Task: estimate the PBE result for MgNbOs2C4 (P4mm, No. 99).
Answer: volumetric mass density 9.457 g cm⁻³, average nearest-neighbor distance 1.760 Å, length of lattice vector a 3.622 Å, c-axis lattice parameter 7.306 Å and average Nb-site bond length (first coordination sphere) 1.897 Å

Experimentally, CoB (Pnma) has a density of 7.32 g/cm³ (theoretical density) and a = 5.25, b = 3.042, c = 3.956 Å (powder X-ray diffraction, on the paper's own axes).
Q: What does PBE give for CoB (Pnma, No. 62)?
A: The volumetric mass density is 7.482 g cm⁻³, the average nearest-neighbor distance is 1.961 Å, the length of lattice vector a is 5.161 Å, the b lattice parameter is 3.063 Å, the c-axis lattice parameter is 3.916 Å and the ⟨d⟩ from the Co site to its 7 NNs is 2.112 Å.

Q: What does PBEsol give for CoCu (P-6m2, No. 187)?
A: The volumetric mass density is 9.241 g cm⁻³, the average nearest-neighbor distance is 2.467 Å, the length of lattice vector a is 2.467 Å, the c-axis lattice parameter is 4.177 Å and the ⟨d⟩ from the Cu site to its 12 NNs is 2.497 Å.

Task: estimate the PBE result for Li2AgCl3 (C2/m, No. 12).
Answer: volumetric mass density 3.316 g cm⁻³, average nearest-neighbor distance 2.604 Å, length of lattice vector a 6.543 Å, b lattice parameter 11.31 Å, c-axis lattice parameter 6.554 Å and β (conventional cell) 109.7 °

Task: estimate the PBE result for Ni9Pt2Co (P4/mmm).
Answer: volumetric mass density 11.49 g cm⁻³, average nearest-neighbor distance 2.517 Å, length of lattice vector a 3.620 Å, c-axis lattice parameter 10.78 Å and ⟨d⟩ from the Co site to its 12 NNs 2.503 Å

Q: What does PBE give for Mg4PI5 (P-62m)?
A: The volumetric mass density is 3.534 g cm⁻³, the average nearest-neighbor distance is 2.687 Å, the length of lattice vector a is 8.325 Å, the c-axis lattice parameter is 5.971 Å and the ⟨d⟩ from the I site to its 3 NNs is 2.937 Å.

In experiments on TmCd (Pm-3m), a = 3.645 Å (diffraction).
Q: What does LDA give for CsCl-type TmCd (Pm-3m, No. 221)?
A: The volumetric mass density is 9.706 g cm⁻³, the average nearest-neighbor distance is 3.150 Å, the length of lattice vector a is 3.638 Å and the ⟨d⟩ from the Cd site to its 8 NNs is 3.150 Å.

Task: estimate the PBE result for IrFe2Ni (P3m1).
Answer: volumetric mass density 12.04 g cm⁻³, average nearest-neighbor distance 2.561 Å, length of lattice vector a 2.628 Å, c-axis lattice parameter 16.72 Å and ⟨d⟩ from the Fe site to its 12 NNs 2.611 Å